PET-MAD-S 1.6 (machine-learned potential) predicts that BaSI (space group Immm, orthorhombic) has a formation energy from the elements of -1.99 eV/atom. sX-LDA predicts that BaTeI (space group Immm, orthorhombic) has a theoretical minimum direct band gap of 1.472 eV. mBJ predicts that InGa2AlO6 (space group R-3) has a mh* (harmonic average over directions) of 2.101 m_e. SCAN gives Rh2In3 (space group P-3m1) (-2.4% uniaxial strain along [0001]) a DOS within ~0.2 eV of EF of 0.636 states/eV per atom. PBEsol predicts that CdAlAsSe (space group R3m, rhombohedral) has a formation energy from the elements of -0.50 eV/atom. WC predicts that C15 NbCr2 has a DOS within ~0.2 eV of EF of 1.163 states/eV per atom. PBEsol predicts that HfVN2 (space group P-6) (on the lattice of NbVN2) has an electrical resistivity at 300 K of 37.3 μΩ·cm. HSE06+D3(BJ) predicts that Hf2ZrTe4SSe (space group Cm) has a theoretical VBM–CBM gap of 0.00 eV. MN12-SX predicts that Cd5STe4 (space group R3m) (-1.6% uniaxial strain along [1-100]) has a theoretical VBM–CBM gap of 0.98 eV. SevenNet-l3i5+D3(BJ) (machine-learned potential) predicts that Ba2ScO3F (space group P4/nmm) (remark: without LO-TO splitting) has an ω_max(Γ) of 586 cm-1. PBEsol gives ZrZnAl2 (space group P4/mmm, tetragonal) (in the ZrAuAl2 lattice) (remark: doubtful) an avg. Fermi velocity vF of 7.883 10⁵ m/s. PBEsol gives CuSn4 (space group Ccce, orthorhombic) a mean atomic volume of 23.3 Å³/atom. HSE06 predicts that Be2SnSiAs4 (space group I-4, tetragonal) has a unit-cell edge length a of 5.464 Å, a lattice constant c of 10.96 Å, a ρ_calc of 4.715 g/cc, an average distance from each atom to its closest neighbor of 2.313 Å, a minimum distance from Si to its nearest neighbors of 2.380 Å and a longest center-to-vertex distance in the Si coordination polyhedron of 2.380 Å. MS-PBEl predicts that iron(II) telluride (FeTe) (space group P63/mmc, hexagonal) has a DOS within ~0.2 eV of EF of 0.864 states/eV per atom, an avg. Fermi velocity vF of 3.113 10⁵ m/s, a spin polarization around the Fermi energy of -21.09 % and a maximum atom-resolved spin moment of 1.747 Bohr magnetons. In experiments on FeTe (P4/nmm), the ordered moment is 2.3 μB (for Fe, approximate). HSE06 gives fcc platinum (biaxially strained by +1.5% in the (111) plane) a theoretical VBM–CBM gap of 0.00 eV. When unstrained Pt (Fm-3m) is measured, the band gap is 0 eV (a metal, no gap). r²SCAN predicts that PtNiGeSi (space group Pmm2, orthorhombic) (5 GPa) has a longest center-to-vertex distance in the Pt coordination polyhedron of 2.830 Å and a change in cell volume of -3.011 %. SevenNet-0 (machine-learned potential) predicts that Zn2InGa3O8 (space group R-3m, rhombohedral) (remark: without LO-TO splitting) has an ω_max(Γ) of 624 cm-1. HSE06 gives HfTa3Si2 (space group Fmm2) a mean atomic volume of 16.5 Å³/atom. PBEsol gives NaLi2P (space group Fm-3m) a formation energy from the elements of -0.56 eV/atom. PBE0 predicts that MnBeZn2O4 (space group I-42m) has a theoretical VBM–CBM gap of 2.90 eV. r²SCAN gives Sc2NbSi2 (space group P4/mbm, tetragonal) a ρ_calc of 4.422 g/cc, an average distance from each atom to its closest neighbor of 2.609 Å, a unit-cell edge length a of 6.893 Å, a lattice constant c of 3.778 Å and a ⟨d⟩ from the Sc site to its 6 NNs of 2.788 Å. r²SCAN+rVV10 predicts that MgPb4S5 (space group R3m, rhombohedral) has a mean atomic volume of 31.0 Å³/atom. PBEsol predicts that Ti2AlC (space group R3m, rhombohedral) has a bulk resistivity × MFP, basal plane of 13.17 10⁻¹⁶ Ω m², a ρλ along the c-axis of 89.15 10⁻¹⁶ Ω m² and a ΔE (vs. P63/mmc phase) of 21.71 meV/atom. PET-OMAD-S+D3(BJ) (machine-learned potential) predicts that Na2HgBr4 (space group Cmmm, orthorhombic) has a mean atomic volume of 27.0 Å³/atom.